First-principles data

Cu2LiPS4 (Pmn21) by DFT-PBE => E_f -0.51 eV per atom
half-Heusler MgNaP (F-43m) by DFT-r2SCAN => E_f -0.67 eV per atom
TaHfInO6 (P42nm) by DFT-PBE => density ρ 8.26 g cm⁻³, energy above the convex hull of competing phases 34 meV atom⁻¹, cohesion energy 6.63 eV per atom
Bi2LuO4F (I-4m2) by DFT-HSE06 => E_f -2.16 eV per atom
HfZrFe4 (F-43m) by DFT-PBE => maximum on-site magnetic moment 1.89 Bohr magnetons, volume magnetization μ_0M 0.84 T, Fermi-level spin polarization magnitude 2 %, energetic preference for ferromagnetism over the lowest-lying alternative ordering 78 meV per magnetic atom
Cr2ScCsS5 (C2/m) by DFT-PBE => E_f -1.17 eV per atom
GaZnNd2 (Amm2) by DFT-r2SCAN => E_f -0.47 eV per atom
Fe2SrBaO5 (C2) by DFT-HSE06 => calculated band gap 4.24 eV
PbMg2As2 (P-3m1) by r2SCAN+rVV10 => E_f -0.55 eV per atom
Sc3Fe4AlGe (I212121) by DFT-r2SCAN (remark: the magnetic order is undecided) => net magnetic moment μ 0.00 μB per atom
Cr2LiRbO4 (R-3m) by r2SCAN+U => net magnetic moment μ 0.00 μB per atom
Sn3Na2 (P21/m) by DFT-r2SCAN => density ρ 4.14 g cm⁻³, cohesion energy 2.51 eV per atom, DOS at the Fermi level 0.19 per eV per atom
FeNa2CsF6 (C2/m) by r2SCAN+U => E_f -2.75 eV per atom
SnNiKO4 (C2/m) by DFT-r2SCAN => density ρ 4.63 g cm⁻³, energy above the convex hull of competing phases 25 meV atom⁻¹, cohesion energy 4.46 eV per atom
Co4TiMg3Ge4 (Pm) by DFT-r2SCAN => density ρ 6.19 g cm⁻³, energy above the convex hull of competing phases 61 meV atom⁻¹, cohesion energy 3.95 eV per atom, DOS at the Fermi level 0.48 per eV per atom
RbPN2 (R-3m) by DFT-PBE => density ρ 5.11 g cm⁻³, energy above the convex hull of competing phases 767 meV atom⁻¹, cohesion energy 3.42 eV per atom
Ta2PbCs2O7 (Fmm2) by DFT-r2SCAN => density ρ 7.97 g cm⁻³, energy above the convex hull of competing phases 19 meV atom⁻¹, cohesion energy 5.90 eV per atom
IrOsB2 (Pmm2) by DFT-r2SCAN => net magnetic moment μ 0.00 μB per atom
HgNbO3 (R-3) by r2SCAN+U => net magnetic moment μ 0.00 μB per atom
Ga2Mg (P6/mmm) by DFT-r2SCAN => net magnetic moment μ 0.00 μB per atom
platinum tetrafluoride (C2/c), no spin by r2SCAN+rVV10 => bulk modulus B_0 31 GPa
IrTeBr (C2/m) by DD-r2SCANH with spin-orbit coupling => DD-r2SCANH minimum direct gap minus fundamental gap 0.10 eV
RhOBr (Pmmn) by r2SCAN+D4 => energy per unit area required to peel a layer from the bulk 15.8 meV/Å², E_vac − E_CBM of the isolated layer 4.98 eV
W2TcBe3 (P63/mmc) by DFT-r2SCAN => G-modulus 104 GPa, Young's modulus of elasticity 272 GPa
PdCu6Zn (P4/mmm) by DFT-r2SCAN => E_f -0.12 eV per atom
BiAuCa (F-43m) by r2SCAN+rVV10 => net magnetic moment μ 0.00 μB per atom
Pd8Zn (I4/mmm) by DFT-r2SCAN => density ρ 11.49 g cm⁻³, energy above the convex hull of competing phases -6 meV atom⁻¹, cohesion energy 3.97 eV per atom, DOS at the Fermi level 1.39 per eV per atom
MgSeO3·H2O (Pmn21) by r2SCAN+rVV10 => net magnetic moment μ 0.00 μB per atom
CsCl-type PdLu (Pm-3m) by DFT-PBE => bulk modulus B_0 100 GPa
boron phosphate (Pc) by DFT-HSE06 => calculated E_g (direct) 9.29 eV, density ρ 2.75 g cm⁻³, energy above the convex hull of competing phases 7 meV atom⁻¹; vs expt.: BPO4 (I-4): density 2.81 g/cm³
caesium chromate (C2/m) by DFT-r2SCAN => V/N 21.6 Å3/atom; vs expt.: Cs2CrO4 (Pnma): volume 20.71 Å³/atom (diffraction)
Sn6NiLu2 (Cmmm) by DFT-PBE => bulk modulus B_0 64 GPa